Q: What does M06-SX give for monoclinic ordered GaP0.4As0.6 (space group C2) (on the lattice of In5P2As3)?
A: The theoretical band-gap energy is 0.00 eV.
Measurements on unstrained GaP0.4As0.6 (alloy, F-43m) find a band gap of 1.91 eV (300 K).

Task: estimate the HISS result for orthorhombic VCu5 (space group Cmmm) (remark: not the ground state; doubtful: the cell isn't fully relaxed).
Answer: atomic volume 12.9 Å³/atom

Q: What does GGA-PBEsol give for Cu2PdZn3 (space group P4/mmm)?
A: The ρλ along the c-axis is 9.764 10⁻¹⁶ Ω m².

Task: estimate the GGA-PBEsol result for tetragonal LaYNb2O8 (space group I-4).
Answer: atomic volume 12.9 Å³/atom

Q: What does WC give for 6H-SiC (+1.6% biaxial strain in the (0001) plane)?
A: The total energy per atom referenced to zero strain is 9.379 meV atom⁻¹ and the ⟨σ∥⟩ (tension positive) is 8.916 GPa.

Task: estimate the HSE06+D3 result for rhombohedral TiAs2S6 (space group R3) (+0.75% biaxial strain in the (0001) plane).
Answer: theoretical min. direct gap 2.365 eV, total energy per atom referenced to zero strain 0.470 meV atom⁻¹ and ⟨σ∥⟩ (tension positive) 0.646 GPa

Task: estimate the r2SCAN meta-GGA result for rhombohedral NaLi2As (space group R3m) (on the lattice of NaLi2P).
Answer: ⟨dNN⟩ 2.555 angstrom and mean distance d_avg of the 10 nearest atoms from the As site 2.749 angstrom

Task: estimate the r2SCAN meta-GGA result for orthorhombic Ba2AlAu (space group Amm2) (on the lattice of Ba2MgAu).
Answer: theoretical band-gap energy 0.00 eV